Calculated properties

Task: estimate the WC result for TiMoN2 [P-6m2].
Answer: density of states within about 0.2 eV of the Fermi level 0.438 states/eV per atom, mean Fermi velocity 4.606 10⁵ m/s, shear modulus (Hill average) 63.44 GPa, Young's modulus (Hill average) 176.5 GPa, elastic constant C11 343.8 GPa and elastic constant C12 298.2 GPa

Q: What does HSE06@PBE give for zinc blende Si0.5Ge0.5?
A: The computed smallest direct gap is 2.486 eV.

Q: What does HSE06 give for a two-dimensional crystal of ordered Sn0.5Ge0.5Sb2Te4 (uniaxial strain ε_yy = -0.8%, y in-plane and ⊥ shortest lattice vector) (remark: doubtful)?
A: The electron affinity is 4.94 eV.

Q: What does PBE give for MnNiAl4 [I4/mmm]?
A: The computed band gap is 0.00 eV.

Task: estimate the PBE result for InGaSnO5 [P2/m] (biaxially strained by -1.5% in the (001) plane).
Answer: volume 13.2 Å³/atom

Q: What does MACE-MPA-0 (machine-learned potential) give for Ca2PbP2 [P-4m2]?
A: The lowest optical phonon at the zone centre (negative if imaginary) is 78.09 cm⁻¹.

Q: What does LDA give for TiTaSe4 [P-6m2] (remark: doubtful: it includes the strain energy of another functional's geometry)?
A: The formation energy is -0.92 eV/atom.

Q: What does LCBOP (force field) give for lonsdaleite (C) [P63/mmc] (biaxially strained by -0.8% in the (0001) plane)?
A: The volume is 5.6 Å³/atom.
Experimentally, unstrained C (P63/mmc) has a volume of 5.56 Å³/atom (diffraction).

Task: estimate the PET-MAD-S 1.6 (machine-learned potential) result for W3Ta3PtAg [Pmmm].
Answer: shear modulus (Hill average) 75.22 GPa, Young's modulus (Hill average) 203.5 GPa, Poisson's ratio (Hill average) 0.353, longitudinal speed of sound in a polycrystal 4.346 km/s, transverse speed of sound in a polycrystal 2.073 km/s and elastic Debye temperature 272.3 K

Task: estimate the MACE-MPA-0 (machine-learned potential) result for RuNbN2 [I41/amd].
Answer: lowest optical phonon at the zone centre (negative if imaginary) -121.0 cm⁻¹

Q: What does PBEsol give for MnTe2 [Pa-3]?
A: The volume is 23.2 Å³/atom.

Task: estimate the MACE-MPA-0 (machine-learned potential) result for CdZn2O3 [I-4m2].
Answer: formation energy -1.41 eV/atom

Task: estimate the PBEsol result for a two-dimensional crystal of As2S3 (uniaxial strain ε_yy = -1%, y in-plane and ⊥ shortest lattice vector).
Answer: transverse strain in the plane 0.974 %

Q: What does PBEsol give for ZrSi2O6 [C222] (at 6 GPa)?
A: The electron effective mass is 0.59 m_e.

Q: What does PBE give for 4H-Ge (biaxially strained by -3% in the (0001) plane)?
A: The energy relative to the unstrained cell is 21.59 meV/atom and the mean in-plane stress, positive in tension is -5.126 GPa.

Q: What does LAK give for ordered Sc0.4Al0.2Ga0.4N [R3m]?
A: The computed smallest direct gap is 2.822 eV.

Q: What does LDA give for Ba2HfZrO6 [P4/mmm]?
A: The formation energy is -3.93 eV/atom.

Q: What does LDA give for ScNi2In [Fm-3m]?
A: The computed band gap is 0.00 eV.

Task: estimate the PBE result for Li2SbNbO6 [R-3] (uniaxial strain ∥ [0001]: +1.5%).
Answer: volume 11.1 Å³/atom

Q: What does PBE give for YBiAl2O6 [I-42m] (remark: without LO-TO splitting)?
A: The highest zone-center phonon is 732 cm-1.

Q: What does rVV10 give for 1T-RhTe2?
A: The lattice constant a is 3.992 Å, the lattice constant c is 5.554 Å, the density is 7.758 g/cm³ and the mean distance to the nearest neighbour is 2.701 Å.
Measurements on it find a = 3.92, c = 5.41 Å (CdI2 type, high-temperature form, quenched from 1200 C, X-ray diffraction) and a density of 8.26 g/cm³ (X-ray density).

Task: estimate the MACE-MPA-0+D3(BJ) (machine-learned potential) result for ordered MoS1.5Te0.5 [Imm2].
Answer: volume 19.5 Å³/atom

Q: What does PBE0@PBE give for BN [P63/mmc] (biaxially strained by +1% in the (0001) plane)?
A: The computed band gap is 5.52 eV.
Measurements on unstrained BN (hexagonal layered, P63/mmc) find a band gap of 6.08 eV (two-photon excitation spectroscopy).

Task: estimate the r²SCAN result for Li6S2ClI [P4/mmm].
Answer: hole mass (harmonic mean over directions) 0.953 m_e

Task: estimate the PET-OMat-S (machine-learned potential) result for ordered Ga1.5Al0.5O3 [R3] (biaxially strained by +1.5% in the (0001) plane).
Answer: energy relative to the unstrained cell 5.878 meV/atom and mean in-plane stress, positive in tension 6.377 GPa

Task: estimate the PBEsol result for Hf2Zr2C3N [R3m].
Answer: volume 12.3 Å³/atom

Q: What does LDA give for Ca2Cu3O4Cl2 [I4/mmm]?
A: The magnetic moment is 0.04 μB/atom.

Q: What does PBE give for Be2Tm2Cr5B2 [C2/m]?
A: The volume is 13.3 Å³/atom.

Q: What does PBEsol give for TaW3 [Cmmm]?
A: The bulk modulus is 294 GPa.

Q: What does LDA give for a two-dimensional crystal of MoReS2Se2?
A: The density of states within about 0.2 eV of the Fermi level is 0.474 states/eV per atom.

Q: What does r²SCAN give for ordered Hf0.5Ti0.5C [C2/m]?
A: The volume is 11.4 Å³/atom.

Q: What does PBEsol give for V6PN2 [P-31m] (under +2.25% shear between [11-20] and [1-100])?
A: The computed band gap is 0.00 eV.